CsCl-type InY was studied in r²SCAN, where its volume equals 26.5 Å³/atom. In the lab, it shows a volume of 27.65 Å³/atom (diffraction). Within r²SCAN+rVV10, Ta2SeS2 in R3m is found to have a volume of 18.3 Å³/atom. AlRhTcSi in Pmma was studied in r²SCAN, where its volume equals 13.0 Å³/atom. LaThAl4 in P6/mmm was studied in r²SCAN, where its volume equals 24.5 Å³/atom. delafossite AlCuO2 in R-3m was studied in r²SCAN, where its volume equals 9.9 Å³/atom. Experiment gives it a volume of 10.04 Å³/atom (diffraction). CsAu2Sn2 in I4/mmm was studied in r²SCAN, where its volume equals 31.6 Å³/atom. Zn2SiSe4 in I-4 was studied in r²SCAN+rVV10, where its volume equals 22.8 Å³/atom. spinel Y2CdSe4 in Fd-3m was studied in r²SCAN+rVV10, where its volume equals 28.5 Å³/atom. Within r²SCAN, Ga5CoTi in Cmmm is found to have a volume of 15.1 Å³/atom. Within DFT-LDA, Pd4SrLi in Cmmm is found to have a volume of 17.1 Å³/atom. ZrNF in R-3m was studied in r²SCAN+rVV10, where its volume equals 13.0 Å³/atom. Ni5CoZr2 in Amm2 was studied in r²SCAN, where its volume equals 12.9 Å³/atom. NiNdGe in P4/nmm was studied in r²SCAN, where its volume equals 19.9 Å³/atom. Ba2KBr5 in P2_1/c was studied in r²SCAN, where its volume equals 36.2 Å³/atom. Pb2Ca in I4_1/amd was studied in r²SCAN, where its volume equals 29.8 Å³/atom. Within GGA-PBEsol, RaPdP in P21/c is found to have a volume of 25.6 Å³/atom. Within r²SCAN+rVV10, Zn2Au2Cs in I4/mmm is found to have a volume of 23.9 Å³/atom. Within r²SCAN, Cd2Rb10O7 in P-1 is found to have a volume of 25.6 Å³/atom. ThAc2N2 in P-3m1 (no spin) was studied in r²SCAN, where its volume equals 24.6 Å³/atom. Al8U3Th in R3m was studied in r²SCAN, where its volume equals 20.2 Å³/atom. ZrCuSiAs in P4/nmm was studied in r²SCAN, where its volume equals 16.2 Å³/atom. Within r²SCAN, Al2Au2Ba3 in Immm is found to have a volume of 32.5 Å³/atom. Within r²SCAN, tetragonal Mo2B in I4/mcm is found to have a volume of 12.2 Å³/atom. As measured, Mo2B (I4/mcm) has a volume of 12.15 Å³/atom (diffraction). CsY2Te3 in P-6m2 was studied in GGA-PBE, where its volume equals 36.4 Å³/atom. RbSiHSe in C2/m was studied in r²SCAN+rVV10, where its volume equals 23.9 Å³/atom. Within r²SCAN, Pb2Cs3F11 in I4/mmm is found to have a volume of 22.5 Å³/atom. B2 MgY in Pm-3m was studied in r²SCAN, where its volume equals 27.8 Å³/atom. When it is measured, the volume is 27.37 Å³/atom (diffraction). Within r²SCAN, PbCo2Er2 in Cmmm is found to have a volume of 20.7 Å³/atom. Au5Ba4Cs in Cmcm was studied in GGA-PBE, where its volume equals 36.0 Å³/atom. BiCaBa2O6 in R-3 was studied in r²SCAN, where its volume equals 16.2 Å³/atom. Within r²SCAN, Ga3AuLi2 in P3m1 is found to have a volume of 16.6 Å³/atom. plattnerite (PbO2) was studied in r²SCAN, where its volume equals 14.1 Å³/atom. Experiment gives it a volume of 13.88 Å³/atom (diffraction).